DFT results

orthorhombic barium disilicide in Pnma, +1.2% biaxial strain in the (100) plane / r2SCAN / a: 8.944 Å / cell parameter along the b axis: 6.830 Å / c-axis lattice parameter: 11.73 Å / mass per unit volume: 3.587 g/cc / nearest-neighbor distance averaged over all atoms: 2.732 Å / minimum first-shell distance around Si: 2.387 Å [experiment: BaSi2 (Pnma): a = 8.92, b = 6.75, c = 11.57 Å (diffraction, on the paper's own axes); unstrained BaSi2 (orthorhombic BaSi2 type, Pnma): density 3.68 g/cm³]
Zr₂Ru₃NiSi₂Ge in Amm2 / r2SCAN / a: 3.823 Å / cell parameter along the b axis: 10.72 Å / c-axis lattice parameter: 6.636 Å / mass per unit volume: 8.222 g/cc / nearest-neighbor distance averaged over all atoms: 2.494 Å